In experiments on S6O18 (Pna21), the volume is 14.34 Å³/atom (diffraction). We ran r2SCAN+D4 on S6O18 in R-3 and found that its cell volume per atom is 14.5 Å³/atom.
When Al2Si in Imma is calculated with r²SCAN, the cell volume per atom is 17.4 Å³/atom.
Experimentally, TiP2S6 (Fdd2) has a volume of 24.13 Å³/atom (diffraction). When TiP2S6 in Fdd2 is calculated with r²SCAN, the cell volume per atom is 26.4 Å³/atom.
We ran r²SCAN on Zr2FePd in Fm-3m and found that its cell volume per atom is 17.8 Å³/atom.
When Nb3V2Ge in C2 is calculated with r²SCAN, the cell volume per atom is 15.9 Å³/atom.
We ran r²SCAN on Y4Co5Ru in C2 and found that its cell volume per atom is 18.3 Å³/atom.
We ran r²SCAN on Nb5Ru4B in I4/mmm and found that its cell volume per atom is 15.3 Å³/atom.
When Pt3AgO in P2/m is calculated with r²SCAN, the cell volume per atom is 14.6 Å³/atom.
When Ag2Ir2O5 in P2_1/c is calculated with r²SCAN, the cell volume per atom is 11.7 Å³/atom.
We ran r2SCAN+U on Cu2ZnO3 in I-4m2 and found that its cell volume per atom is 11.2 Å³/atom.
We ran r²SCAN on Sc3MoN5 in R-3m and found that its cell volume per atom is 12.0 Å³/atom.
When CrPoI in F-43m is calculated with r2SCAN+rVV10, the cell volume per atom is 31.1 Å³/atom.
When GaCrGeS5 in P3m1 is calculated with r2SCAN+rVV10, the cell volume per atom is 18.6 Å³/atom.
When Sr2Al2HfO7 in P-42_1m is calculated with r²SCAN, the cell volume per atom is 14.9 Å³/atom.
When GaTaMoO7 in P2_1/c (without spin polarization) is calculated with r2SCAN+rVV10, the cell volume per atom is 11.1 Å³/atom.
When ordered Hf0.5Zr1.5WRe3 in P3m1 is calculated with r²SCAN, the cell volume per atom is 17.6 Å³/atom.
We ran r²SCAN on ordered Cs0.125Rb0.875Au in R-3m and found that its cell volume per atom is 42.8 Å³/atom.
In experiments on FePO4 (P3121), the volume is 13.94 Å³/atom (diffraction). We ran r2SCAN+U on FePO4-II and found that its cell volume per atom is 10.8 Å³/atom.
We ran r²SCAN on Zn2Sc2O5 in Pnma and found that its cell volume per atom is 12.1 Å³/atom.
As measured, Bi2O3 (P-421c) has a volume of 16.91 Å³/atom (diffraction). When Bi2O3 in P3_1 is calculated with r²SCAN, the cell volume per atom is 17.4 Å³/atom.
We ran r²SCAN on Mn8Co16Si7B in Fm-3m and found that its cell volume per atom is 10.7 Å³/atom.
We ran r²SCAN on Li2Fe3N3 in P1 and found that its cell volume per atom is 10.0 Å³/atom.
We ran r2SCAN+rVV10 on LaRhAuZn in Pmma and found that its cell volume per atom is 19.7 Å³/atom.
When Y2Cr2S5 in Pca21 is calculated with r2SCAN+rVV10, the cell volume per atom is 19.8 Å³/atom.